DFT results

Task: estimate the r2SCAN+rVV10 result for cadmium diarsenide [I4₁22, no. 98].
Answer: volume 25 Å³/atom

Experiment gives Nb3 Te4 (P63/m) a bulk modulus of 70 GPa (synchrotron powder X-ray diffraction in a diamond anvil cell).
Task: estimate the r2SCAN+rVV10 result for Nb3 Te4 [P6₃/m, no. 176].
Answer: bulk modulus 66 GPa

Task: estimate the r2SCAN result for Ge1 La2 Mg1 O6 [R3̄, no. 148] (remark: without LO-TO splitting).
Answer: highest zone-center phonon frequency 722 cm-1

Task: estimate the r2SCAN result for a (1 1 8)-oriented surface of Pd9 Ta2 Zr1 [I4/mmm, no. 139].
Answer: surface energy 2.0 J/m2

Q: What does HSE06 give for zircon-type scandium arsenate [I4₁/amd, no. 141]?
A: The calculated least direct gap is 6.09 eV, the density is 4.42 g/cm³ and the energy above competing phases is -114 meV/atom.

Task: estimate the r2SCAN result for a (0 1 1̄)-oriented surface of Ba24 Cr1 O36 Zr5 [P1̄, no. 2] (remark: may be polar).
Answer: surface energy 0.7 J/m2

Q: What does r2SCAN give for Dy1 Sb1 Zr1 [I4/mmm, no. 139]?
A: The density is 8.24 g/cm³, the energy above competing phases is -6 meV/atom and the states at Fermi level is 0.95 per eV per atom.

Q: What does HSEsol give for Cd12 Mg4 Se1 Te15 [R3m, no. 160]?
A: The calculated band gap is 1.9 eV.